Computed values

crystal	space group	case	theory	remark	result	observed
Au-Ag-In-Sn compound Au2AgIn2Sn	P-4m2, tetragonal	-1.5% isotropic strain within the (001) plane	PET-OMAD-S (machine-learned potential)	without LO-TO splitting	maximum zone-center phonon frequency (no LO-TO splitting) 157 cm⁻¹	-
ordered AlAs0.2Sb0.8	R3m, rhombohedral	+3% uniaxial deformation along [1-100], cell otherwise fixed	HSE	-	calculated min. direct gap 0.899 eV; elastic strain energy 8.305 meV atom⁻¹; σ_uniaxial (tensile > 0) 3.100 GPa	-
Pb4CGe3	P-4m2, tetragonal	-1.5% isotropic strain within the (001) plane	r²SCAN	without LO-TO splitting	maximum zone-center phonon frequency (no LO-TO splitting) 395 cm⁻¹	-
Zr-Ag-Au-Zn compound Zr2AgAuZn2	Amm2, orthorhombic	-	GGA-PBEsol	-	volume 17.2 Å3/atom	-
Lu2Ti2O7 (lutetium titanate)	C2/m, monoclinic	uniaxially strained by +1.5% along [001]	GGA-PBEsol	-	minimum optical phonon frequency ω_min at the Γ point (imaginary modes negative) 99.19 cm⁻¹	-
titanium tin carbide Ti2Sn3C5	P3m1, trigonal	-	r²SCAN	-	electron effective mass 0.71 m₀	-
indium gallium aluminum phosphide In2GaAl2P5	R3m, rhombohedral	P = 1 GPa	B1WC	-	calculated min. direct gap 1.973 eV	-
RbCdYBr3Cl3	P1	-	GGA-PBEsol	-	polycrystalline shear wave velocity 1.198 km/s; Debye temperature from elastic constants 123.2 K	-
lanthanum palladium manganese germanide LaPdMnGe2	I-4m2, tetragonal	P = 20 GPa	GGA-PBEsol	without LO-TO splitting	maximum zone-center phonon frequency (no LO-TO splitting) 287 cm⁻¹	-
cubic diamond (carbon)	-	+2.4% uniaxial deformation along [111], cell otherwise fixed	HSE	-	calculated bandgap 5.29 eV	unstrained C (diamond, Fd-3m): band gap = 5.4 eV (300 K)
barium magnesium antimonide BaMgSb	I4/mmm, tetragonal	-	TM	-	formation energy from the elements -0.78 eV atom⁻¹	-
CsRbLi2Mg2O4	Cm, monoclinic	-	MACE-MPA-0+D3(BJ) (machine-learned potential)	-	volume 14.7 Å3/atom	-
NiAs-type scandium monotelluride	P63/mmc, hexagonal	-1% isotropic strain within the (11-20) plane	OFR2	-	volume 24.7 Å3/atom	-
In3BN3P	P3m1, trigonal	under biaxial strain of +2% in the (11-20) plane, other dimensions fixed	r²SCAN	-	minimum optical phonon frequency ω_min at the Γ point (imaginary modes negative) 61.68 cm⁻¹	-
lanthanum scandium oxide LaScO2	R-3m, rhombohedral	-	SevenNet-l3i5 (machine-learned potential)	-	formation energy from the elements -2.86 eV atom⁻¹	-
yttrium tungsten nitride Y2WN4	Fddd, orthorhombic	-	TASK	-	electron effective mass 0.41 m₀	-
ScAs3Te6	R3m, rhombohedral	-	r2SCAN+D3(BJ)	-	minimum optical phonon frequency ω_min at the Γ point (imaginary modes negative) 14.04 cm⁻¹	-
ordered Si0.5Ge0.5	P-6m2, hexagonal	+1% isotropic strain within the (0001) plane	PBE0-1/3	-	calculated min. direct gap 2.112 eV	-
lanthanum molybdenum nitride LaMoN3	Pmc21, orthorhombic	-	HSE	-	calculated bandgap 1.53 eV	-
Zn-Cu compound Zn3Cu	Pmmm, orthorhombic	-	HSE	doubtful: it relaxed to a cell whose proportions differ from the given one's by over 8%	density of states within about 0.2 eV of the Fermi energy 0.201 states/eV per atom; mean magnitude of the group velocity on the Fermi surface 12.54 10⁵ m/s	-
Mo-Au compound MoAu	Pmmn, orthorhombic	lattice fixed to that of TaAu	rMS-RPBEl	doubtful	mean magnitude of the group velocity on the Fermi surface 3.563 10⁵ m/s	-
rocksalt tantalum carbide	Fm-3m, cubic	+2.25% [001]/[110] shear strain	GGA-PBEsol	-	EPC constant λ 0.767; electronic MFP λe (T = 300 K) 4.719 nm	unstrained TaC (rock salt, Fm-3m): electron–phonon coupling constant = 0.65 (powder, by McMillan's formula, specific heat and Tc with McMillan formula)
Hf2S	P63/mmc	+2.4% biaxial strain in the (10-10) plane, other dimensions held	r²SCAN	doubtful	density of states within about 0.2 eV of the Fermi energy 0.479 states/eV per atom	-
BaSrZr2O6	Imm2	-	MACE-MPA-0 (machine-learned potential)	-	formation energy from the elements -3.38 eV atom⁻¹	-